Computed values

- ZnMg2S3 (Cc), In_Zn center, substituted fraction x = 1/6: DFT (r2SCAN) theoretical widest gap near the Fermi level 2.349 eV, theoretical gap between filled and empty levels 0.312 eV
- SnCl2 (C2/m), neutral Cl vacancy (site 2 of 3), 27-atom cell: hybrid DFT (HSE06) theoretical widest gap near the Fermi level 1.272 eV, theoretical gap between filled and empty levels 1.056 eV, net spin moment of the cell 1 μB, largest spin moment on one atom 0.261 μB; vs experiment: undoped SnCl2 (Pnma): band gap 3.9 eV (300 K, diffuse reflectance)
- Cd3Zn2S2Te3 (Cm), neutral S vacancy (next to 3 Cd and 1 Zn), 30-atom cell: DFT (r2SCAN) theoretical widest gap near the Fermi level 0.768 eV, theoretical gap between filled and empty levels 0.768 eV
- wurtzite-stannite Cu2MgSiS4, Ta_Mg center, substituted fraction x = 1/4: DD-r²SCANH (remark: doubtful) theoretical widest gap near the Fermi level 1.400 eV; vs experiment: undoped Cu2MgSiS4 (orthorhombic, Pmn21): band gap 3.2 eV
- Cd5HgTe6 (P1), Mn substituting for Cd (site 4 of 5), 1 in 10: N12-SX theoretical widest gap near the Fermi level 1.113 eV, theoretical gap between filled and empty levels 1.113 eV, net spin moment of the cell 5 μB, largest spin moment on one atom 4.314 μB
- TiHf2GeO8 (Cmmm): hybrid DFT (HSE06) theoretical widest gap near the Fermi level 3.373 eV, theoretical gap between filled and empty levels 3.373 eV
- SnHgSe (P3m1): hybrid DFT (HSE06) theoretical widest gap near the Fermi level 0.350 eV, theoretical gap between filled and empty levels 0.350 eV
- SnZnSc2N4 (Pm), Vac_N^{×} center (next to 3 Sc and 1 Sn), periodic cell with 32 atoms: DFT (PBEsol) (remark: doubtful: the moment doesn't fit the electron count, so bands are partly filled on this k-mesh) theoretical widest gap near the Fermi level 0.929 eV, theoretical gap between filled and empty levels 0.000 eV
- Ti3HfO8 (Cm): DD-RSH-CAM theoretical widest gap near the Fermi level 5.056 eV, theoretical gap between filled and empty levels 5.056 eV
- HgCd5SeTe5 (P3m1), Ga_Hg center, substituted fraction x = 1/4: hybrid DFT (HSE06) (remark: doubtful: a missing or small moment may come from starting with too little spin, or none) theoretical widest gap near the Fermi level 0.703 eV, theoretical gap between filled and empty levels 0.000 eV, net spin moment of the cell 0.000 μB, largest spin moment on one atom 0.000 μB
- KCaClBr2 (Cmcm): DD-PBE0 theoretical widest gap near the Fermi level 7.486 eV, theoretical gap between filled and empty levels 7.486 eV
- potassium hexabromotellurate(IV) (K2TeBr6) (P21/c), S_Br center (site 2 of 3), substituted fraction x = 1/24: hybrid DFT (HSE06) theoretical widest gap near the Fermi level 2.226 eV, theoretical gap between filled and empty levels 0.796 eV, net spin moment of the cell 1 μB, largest spin moment on one atom 0.270 μB; vs experiment: undoped K2TeBr6 (P21/c): optical gap 2.17 eV (optical)